Compound & Symmetry & Theory & Volume [Å3/atom] & measured \\
\hline
MnTa2O6 & P42/mnm & r2SCAN+U & 12 & MnTa2O6 (Pbcn): volume = 11.71 Å³/atom (diffraction) \\
orthorhombic In2ZnRbP3 & Ama2, #40 & DFT-r2SCAN & 26 & - \\
monoclinic SbTe4 & C2/m, #12 & rev-vdW-DF2 & 32 & - \\
cubic SnRb4O4 & P-43n, #218 & DFT-r2SCAN & 22 & SnRb4O4 (P-1): volume = 22.45 Å³/atom (293 K, diffraction) \\
Mg11HgAs8 & C2 & r2SCAN+rVV10 & 24 & - \\
AcCu2In & Fm-3m & r2SCAN+rVV10 & 22 & - \\
triclinic AlSi & P-1, #2 & DFT-r2SCAN & 20 & - \\
rhombohedral CaTiO3 (calcium titanium oxide) & R-3c, #167 & r2SCANh & 11 & CaTiO3 (Pnma): volume = 11.18 Å³/atom (diffraction) \\
tetragonal Hg2Pt5Ti & P4/mmm, #123 & DFT-r2SCAN & 16 & - \\
trigonal Ta4Ti3Ca5N12 & P-3m1, #164 & DFT-r2SCAN & 11 & - \\
BaIr2Sn2 & P21/c & DFT-r2SCAN & 26 & - \\
ZrNb2 & P63/mmc & r2SCAN+D4 & 20 & - \\